DFT results

LiBiCu<sub>2</sub>O<sub>4</sub> (P4/nmm); r²SCAN+U; V/N: 12.6 A^3/atom
YV<sub>6</sub>Sn<sub>4</sub>Ge<sub>2</sub> (P6/mmm); r²SCAN; V/N: 17.6 A^3/atom
SmCoSb<sub>2</sub> (P4/nmm); r²SCAN; V/N: 23.0 A^3/atom
Ca<sub>2</sub>CoO<sub>4</sub> (Immm); r²SCAN+U; V/N: 11.4 A^3/atom
Au<sub>2</sub>Si (Pna2<sub>1</sub>); r²SCAN; V/N: 18.4 A^3/atom
Ca2IrAu3Ga4 (P-4m2); r²SCAN; V/N: 19.3 A^3/atom
BaCuIO<sub>6</sub> (P312); r²SCAN; V/N: 14.8 A^3/atom
CaPdCu2Si (Imm2); r²SCAN; V/N: 16.6 A^3/atom
PrMn<sub>4</sub>Al<sub>8</sub> (I4/mmm); r²SCAN; V/N: 16.0 A^3/atom
C<sub>10</sub>H<sub>7</sub>N<sub>3</sub>S<sub>2</sub> (P2<sub>1</sub>/m); r²SCAN+rVV10; V/N: 11.3 A^3/atom; vs observed: volume = 11.91 Å³/atom (diffraction)
La<sub>6</sub>CoIn<sub>2</sub> (C2/m); r²SCAN; V/N: 31.8 A^3/atom
Ti<sub>2</sub>TaGe<sub>2</sub> (P4/mbm); r²SCAN; V/N: 16.0 A^3/atom